First-principles data

We ran DFT-LDA on CsLaTi2S6 in P-6m2 and found that its D(E) averaged from about 0.2 eV below to about 0.2 eV above EF is 0.289 states/eV per atom.
We ran DFT-LDA on GaAl₂B₃Sb₆ in No. 156 and found that its average volume per atom is 22.5 Å3/atom.
We ran HSE06@PBE on CaF₂ in No. 225 and found that its calculated bandgap is 9.48 eV. When it is measured, the band gap is 12.11 eV (fluorite, 298 K).
We ran PBE+U on CaFe2Al2O7 in R-3c and found that its E_f is -2.48 eV atom⁻¹.
When NdNiAl₄ in No. 63 is calculated with GGA-PBE, the cell parameter a is 4.118 Å, the unit-cell edge length b is 15.75 Å and the lattice parameter c is 6.658 Å.
When InGa₃SeS₃ in No. 156 ((0001) biaxial strain, ε = -0.8%) is calculated with DFT-LDA, the calculated Eg^dir is 1.259 eV.
We ran rSCAN on HfTiN₂ in No. 187 (remark: doubtful: it includes the strain energy of another functional's geometry) and found that its E_f is -1.89 eV atom⁻¹.
We ran HSEsol on cubic perovskite PbSnO₃ and found that its calculated Eg^dir is 3.681 eV. When PbSnO3 (Fd-3m) is measured, the band gap is 2.8 eV (powder, UV-vis diffuse reflectance).
We ran HSE06@PBE on GeSiO4 in Cc (+1% biaxial strain in the (100) plane) and found that its calculated Eg^dir is 6.622 eV.
We ran GW (G0W0@PBE) on ScGaN₂ in No. 156 and found that its calculated Eg^dir is 2.873 eV.
We ran PET-OMat-S+D3(BJ) (machine-learned potential) on ZrSiC₂ in No. 156 and found that its average volume per atom is 13.2 Å3/atom.
We ran DFT-LDA on AlB₂N₃ in No. 42 and found that its E_f is -1.35 eV atom⁻¹.